Task: estimate the r2SCAN+D3(BJ) result for arsenic replacing selenium (next to 1 V and 2 Zr) in Se4 V1 Zr1 (space group P2/m) (6.25% As doping).
Answer: lattice constant a 6.029 Å, lattice constant b 3.597 Å, lattice constant c 6.245 Å, mean distance from the doped site to its 3 nearest neighbours 2.619 Å and change in volume per atom -0.763 %

In experiments on Mn2V2O7 (alpha, triclinic, P-1), the ordered moment is 5.19 μB (single crystal, for Mn, 4 K, single-crystal neutron diffraction refinement).
Q: What does HSE12 give for β-Mn2V2O7 (space group C2/m)?
A: The largest spin moment on one atom is 4.537 μB.

Q: What does r2SCAN+SOC give for zirconium replacing hafnium in Hf1 Ni1 Pt1 Zn1 (space group I-4m2) (1 in every 8 substituted) (remark: doubtful: it includes the strain energy of another functional's geometry)?
A: The substitution energy is 0.13 eV.

Task: estimate the DFT-LDA result for Ag2 Co1 Sc3 (space group Cmmm) (remark: doubtful: it includes the strain energy of another functional's geometry).
Answer: energy of formation -0.33 eV per atom

Task: estimate the DFT (PBEsol) result for zinc replacing cobalt in Al2 Co1 Ni2 Pt1 (space group P4mm) (1 in every 4 substituted).
Answer: density of states within about 0.4 eV of the Fermi level 0.729 states/eV per atom, spin polarisation near the Fermi level -18.92 %, net spin moment of the cell 3.088 μB and largest spin moment on one atom 1.236 μB

Q: What does PET-OMat-S (machine-learned potential) give for zirconium replacing scandium in Pt2 Sc1 Si2 (space group P4/nmm) (1 in every 8 substituted)?
A: The substitution energy is 0.30 eV.

Q: What does DFT (PBEsol) give for arsenic replacing antimony (site 1 of 4) in ordered In0.6Ga0.4P0.2Sb0.8 (space group Imm2) (1 in every 12 substituted)?
A: The substitution energy is -0.21 eV.

Q: What does TM give for Ir1 Nb1(100) (space group Pmma) (13.7 Å thick film) (remark: doubtful: it includes the strain energy of another functional's geometry)?
A: The surface energy is 2.70 J/m².

Q: What does r2SCAN meta-GGA give for TiRhCu (space group Cmcm)?
A: The density is 8.342 g/cm³, the mean distance to the nearest neighbour is 2.517 Å, the lattice constant a is 4.213 Å, the lattice constant b is 8.306 Å, the lattice constant c is 4.876 Å and the mean distance from Cu to its 12 nearest neighbours is 2.722 Å.

Q: What does HSE06 hybrid DFT give for a (0001) film of Ag3Ga2 (about 11 Å thick)?
A: The theoretical band gap is 0.00 eV.

Q: What does WC give for B1 Nb1 V1 (space group I4/mmm)?
A: The theoretical band gap is 0.00 eV.

Task: estimate the DFT (PBEsol) result for Co1 Pd2 Ti3(110) (space group P4/mmm) (7.9 Å thick film).
Answer: work function 4.11 eV